Volume: theory against experiment

Bi7Ta3O18 (P1)
- calculated, r²SCAN+rVV10: 14.33 Å³/atom
- calculated, r²SCAN: 14.66 Å³/atom
- calculated, HSE: 14.81 Å³/atom
- experiment: 14.47 Å³/atom (293 K, diffraction)

NaAlSi3O8 (P-1)
- calculated, HSE: 12.96 Å³/atom
- calculated, r²SCAN: 12.74 Å³/atom
- experiment: 12.69 Å³/atom (13 K, diffraction)
- experiment: 12.77 Å³/atom (diffraction)

CsNa3P4O12·4H2O (Imm2)
- calculated, r²SCAN: 12.12 Å³/atom
- calculated, the RPA on the volume (on PBEsol's orbitals): 12.22 Å³/atom
- calculated, r²SCAN+rVV10: 11.82 Å³/atom
- experiment: 12.39 Å³/atom (diffraction)

KPb2(CO3)2F (P63/mmc)
- calculated, r²SCAN+D3(BJ): 13.91 Å³/atom
- calculated, rVV10: 14.38 Å³/atom
- calculated, LDA: 13.19 Å³/atom
- calculated, HSE06+D3: 13.89 Å³/atom
- calculated, r²SCAN+rVV10: 13.8 Å³/atom
- calculated, PET-OMAD-S+D3(BJ) (machine-learned potential): 13.54 Å³/atom
- experiment: 14.12 Å³/atom (296 K, diffraction)

2H-CuScO2
- calculated, HSE: 12.78 Å³/atom
- calculated, MACE-MPA-0 (machine-learned potential): 13.06 Å³/atom
- calculated, GGA-PBE: 13.06 Å³/atom
- calculated, LDA+U: 12.13 Å³/atom
- calculated, the RPA on the volume (on r²SCAN's orbitals): 12.84 Å³/atom
- calculated, LDA: 12.19 Å³/atom
- calculated, GGA-PBEsol: 12.58 Å³/atom
- calculated, r²SCAN: 12.71 Å³/atom
- experiment: 12.78 Å³/atom (200 K, diffraction)
- experiment: 12.77 Å³/atom (100 K, diffraction)

MnAlF5 (Cmcm)
- calculated, PBE+U: 12.62 Å³/atom
- calculated, GGA-PBE: 12.57 Å³/atom
- calculated, r²SCAN+U: 12.08 Å³/atom
- calculated, r²SCAN+U+rVV10: 11.94 Å³/atom
- calculated, r²SCAN+rVV10: 11.9 Å³/atom
- calculated, r²SCAN: 12.03 Å³/atom
- calculated, HSE: 12.21 Å³/atom
- experiment: 12.03 Å³/atom (diffraction)

ThCr2Si2-type SrCo2P2 (I4/mmm)
- calculated, PET-OMat-S (machine-learned potential): 16.57 Å³/atom
- calculated, GGA-PBEsol: 15.99 Å³/atom
- calculated, GGA-PBE: 16.64 Å³/atom
- calculated, MACE-MPA-0 (machine-learned potential): 16.76 Å³/atom
- calculated, r²SCAN: 16.47 Å³/atom
- calculated, SevenNet-0 (machine-learned potential): 16.71 Å³/atom
- calculated, TPSS: 16.36 Å³/atom
- calculated, r²SCAN+rVV10: 16.25 Å³/atom
- experiment: 16.71 Å³/atom (diffraction)

CaRh2B2 (Fddd)
- calculated, r²SCAN+rVV10: 14.26 Å³/atom
- calculated, MACE-MPA-0 (machine-learned potential): 14.82 Å³/atom
- calculated, r²SCAN: 14.36 Å³/atom
- calculated, PET-OMAD-S (machine-learned potential): 14.12 Å³/atom
- calculated, GGA-PBE: 14.57 Å³/atom
- calculated, r²SCAN+SOC: 14.36 Å³/atom
- calculated, GGA-PBEsol: 14.15 Å³/atom
- experiment: 14.29 Å³/atom (diffraction)

C16H8N4 (P21/c)
- calculated, r²SCAN+rVV10: 9.98 Å³/atom
- experiment: 10.64 Å³/atom (296 K, diffraction)

DyAu2Si2 (I4/mmm)
- calculated, r²SCAN: 18.28 Å³/atom
- experiment: 18.06 Å³/atom (diffraction)

forsterite (Mg2SiO4) (Pnma)
- calculated, GGA-PBEsol: 10.39 Å³/atom
- calculated, LDA: 10 Å³/atom
- calculated, AM05: 10.49 Å³/atom
- calculated, r²SCAN: 10.33 Å³/atom
- calculated, SevenNet-l3i5 (machine-learned potential): 10.71 Å³/atom
- calculated, PBE0: 10.34 Å³/atom
- calculated, HSE: 10.35 Å³/atom
- calculated, GGA-PBE: 10.7 Å³/atom
- experiment: 10.37 Å³/atom (298 K, diffraction)
- experiment: 10.37 Å³/atom (diffraction)
- experiment: 10.37 Å³/atom (diffraction)

C7H7NO3 (P-1)
- calculated, r²SCAN+rVV10: 8.74 Å³/atom
- experiment: 9.92 Å³/atom (150 K, diffraction)
- experiment: 9.29 Å³/atom (150 K, diffraction)

C7H5ONS (P21)
- calculated, r²SCAN+rVV10: 10.55 Å³/atom
- experiment: 10.97 Å³/atom (165 K, diffraction)

Nd4InSbS9 (P43212)
- calculated, LDA: 22.61 Å³/atom
- calculated, LAK: 25.34 Å³/atom
- calculated, PBE0: 24.22 Å³/atom
- calculated, r²SCAN+D3: 23.87 Å³/atom
- calculated, GGA-PBE: 24.56 Å³/atom
- calculated, GGA-PBEsol: 23.23 Å³/atom
- calculated, r²SCAN: 24.34 Å³/atom
- calculated, HSE: 24.24 Å³/atom
- experiment: 23.53 Å³/atom (293 K, diffraction)

CsNbO3 (P21/c)
- calculated, r²SCAN: 18.99 Å³/atom
- experiment: 18.67 Å³/atom (diffraction)

KGeO(PO4) (Pna21)
- calculated, r²SCAN: 12.52 Å³/atom
- calculated, HSEsol: 12.26 Å³/atom
- experiment: 12.42 Å³/atom (diffraction)